Calculated properties

Q: What does PW91 give for BiTlCs2F6 (space group Fm-3m) (remark: doubtful: it includes the strain energy of another functional's geometry)?
A: The enthalpy of formation is -2.59 eV per atom.

Task: estimate the DFT-r2SCAN result for L10 NiFe ((001)-plane biaxial strain: +1%).
Answer: electronic DOS in a window of about ±0.2 eV centered on the Fermi energy 0.593 states/eV per atom, mean magnitude of the group velocity on the Fermi surface 5.137 10⁵ m/s, spin polarization near the Fermi level -52.32 % and max. atomic spin moment ms 2.862 Bohr magnetons
In experiments on unstrained NiFe (alloy, Fm-3m), the ordered moment is 2.6 μB (for Fe, neutron diffuse scattering).

Q: What does DFT-PBE give for CSi3 (space group P-4m2)?
A: The volume is 14.9 Å^3/atom.

Task: estimate the SevenNet-l3i5 (machine-learned potential) result for RuTi (space group Pm-3m) (cell parameters taken from TiFe) (remark: without LO-TO splitting).
Answer: top zone-centre optical mode 240 cm-1